DFT results

At the DFT-r2SCAN level, orthorhombic BaCaZnSe3 (space group Cmcm) shows a volume per atom of 27.6 A^3/atom. At the DFT-r2SCAN level, cubic gold (space group Fm-3m) shows an electrical resistivity at 300 K of 2.9 μΩ cm. Experimentally, Au (Fm-3m) has a resistivity of 2.2 μΩ cm (fcc, 293 K). According to HISS, monoclinic InGa2Al3As4Sb2 (space group Cm) (-3% uniaxial strain along [100]) has a calculated Eg^dir of 1.118 eV, a strain energy of 7.733 meV atom⁻¹ and a uniaxial normal stress (compression negative) of -3.230 GPa. At the DFT-r2SCAN level, rhombohedral Cu2HgO3 (space group R-3m) shows an electronic density of states near the Fermi level (within about 0.2 eV) of 0.667 states/eV per atom. At the r²SCAN+D3(BJ) level, monoclinic Cd2Sn3O8 (space group C2/m) shows a calculated energy band gap of 1.87 eV. At the SCAN+rVV10 level, tetragonal NiAl4Si (space group P4/mmm) shows a formation energy per atom of -0.26 eV per atom. At the DFT-PBEsol level, orthorhombic YSc2GaN4 (space group Pmmm) shows a volume per atom of 11.6 A^3/atom. According to DFT-PBEsol, orthorhombic gold sesquioxide (space group Fdd2) has a formation energy per atom of -0.13 eV per atom. Measurements on it find a formation enthalpy of -12.98 kJ/mol (298 K). At the DFT-HSE06 level, trigonal BaZrSb2O8 (space group P-3m1) (on the lattice of BaZrP2O8) shows a calculated energy band gap of 4.67 eV. At the HLE16 level, orthorhombic K2SnBrI3 (space group Immm) shows an effective mass of electrons of 0.21 m_e. At the DFT-r2SCAN level, cubic chromium diselenide (space group Pa-3) shows an a-axis lattice constant of 6.122 Å, a mass per unit volume of 6.078 g/cm3, a mean nearest-neighbour (NN) spacing of 2.527 Å and a mean Se–neighbor distance (4 nearest neighbors) of 2.592 Å. At the DFT-HSE06 level, Sc2SbSe (space group P4/mmm) (on the lattice of In2SbSe) shows a calculated energy band gap of 0.00 eV. According to GLLB-SC, hexagonal tripotassium phosphide (space group P6_3/mmc) has a calculated energy band gap of 2.37 eV. According to DFT-PBEsol, rhombohedral KAuCl2 (space group R-3m) (remark: doubtful) has an orientationally averaged effective hole mass (harmonic average) of 2.022 m_e. At the MACE-MPA-0 (machine-learned potential) level, trigonal Ti5MoAl2C4 (space group P-3m1) shows a B0 of 148 GPa. According to r²SCAN+rVV10, trigonal TiZrTaSe6 (space group P3m1) (+1.5% biaxial strain in the (0001) plane, other dimensions held) has an electronic density of states near the Fermi level (within about 0.2 eV) of 0.378 states/eV per atom, a strain energy of 4.738 meV atom⁻¹ and an average in-plane normal stress (+ tensile, − compressive) of 2.141 GPa. At the DFT-r2SCAN level, orthorhombic Nb3B4 (space group Immm) shows a volume per atom of 10.5 A^3/atom. As measured, Nb3B4 (Immm) has a volume of 10.97 Å³/atom (diffraction). At the DFT-PBEsol level, half-Heusler HfRhSb (space group F-43m) shows a minimum optical phonon frequency ω_min at the Γ point (imaginary modes negative) of 162.4 cm^-1, a mean high-frequency relative permittivity of 15.88, a polarization-averaged long-wavelength refractive index of 3.985 and an optical anisotropy Δn (ne − no) of 0.000. According to DFT-PBEsol, monoclinic Ba4RhAsBrCl (space group P2/m) (+1% uniaxial strain along [010]) has a minimum optical phonon frequency ω_min at the Γ point (imaginary modes negative) of 33.77 cm^-1. At the r²SCAN+D3(BJ) level, bismuthinite (Bi2S3) (space group Pnma) (+1.5% biaxial strain in the (100) plane, other dimensions held) shows a mean nearest-neighbour (NN) spacing of 2.645 Å, a shortest S–neighbor distance in the first coordination shell of 2.592 Å and a maximum first-shell S–neighbour separation r_max of 3.046 Å. At the DFT-HSE06 level, trigonal BaCaAu2Bi2 (space group P-3m1) shows a volume per atom of 29.8 A^3/atom. According to rigid-ion Morse (force field), monoclinic Al4GeO8 (space group C2/m) (+2% uniaxial strain along [100]) has a volume per atom of 9.7 A^3/atom. According to SevenNet-0 (machine-learned potential), trigonal Fe3As2 (space group P-3m1) (remark: without LO-TO splitting) has a maximum zone-center phonon frequency (no LO-TO splitting) of 260 cm^-1. At the DFT-r2SCAN level, hexagonal CoCu2 (space group P-62m) (on the lattice of CoAl2) shows a mean nearest-neighbour (NN) spacing of 2.445 Å and a d_avg (Cu site to first-shell neighbours) of 2.656 Å. According to DSH, tetragonal ordered AuBr0.5I0.5 (space group P-42_1m) has a calculated Eg^dir of 3.087 eV. According to DFT-PBEsol, tetragonal BaZn2GaSi (space group I4mm) has a formation energy per atom of -0.36 eV per atom. According to HSE12s, tetragonal TaMnRu2 (space group P4/mmm) has a volume per atom of 14.8 A^3/atom. According to DFT-r2SCAN, trigonal zinc monoxide (space group P3m1) (+2.4% biaxial strain in the (0001) plane, other dimensions held) (remark: without LO-TO splitting) has a maximum zone-center phonon frequency (no LO-TO splitting) of 529 cm^-1. As measured, ZnO (P63mc) has a highest zone-centre phonon of 552 cm⁻¹ (the silent B1 mode, at 10 K, by inelastic neutron scattering, on a single crystal). At the vdW-DF-C09 level, trigonal Ti2SSeTe2 (space group P3m1) (-3.6% biaxial strain in the (0001) plane) shows a volume per atom of 22.2 A^3/atom. At the LAK level, rhombohedral Sn2BiSbSe5 (space group R3m) (remark: doubtful: it includes the strain energy of another functional's geometry) shows a formation energy per atom of -0.25 eV per atom. At the rigid-ion Morse (force field) level, orthorhombic SrCa2MgO4 (space group Cmmm) shows a volume per atom of 13.3 A^3/atom. According to DFT (LDA), tetragonal CaGa3Al4 (space group P4/mmm) (on the lattice of SrGa3Al4) has an electronic density of states near the Fermi level (within about 0.2 eV) of 0.274 states/eV per atom.